PbP2O7 (P212121) (compare: mixture) was studied in DFT-PBEsol, where its DFT energy gap at the PBEsol level equals 1.72 eV.

Within DFT-PBEsol, NdNiAs (P63/mmc) (compare: mixture) (remark: 4f levels left out) is found to have a DFT energy gap at the PBEsol level of 0.00 eV.

Within DFT-PBEsol, CaC2-type YC<sub>2</sub> (compare: mixture) is found to have a DFT energy gap at the PBEsol level of 0.00 eV. When it is measured, the band gap is 0 eV (a metal, no gap).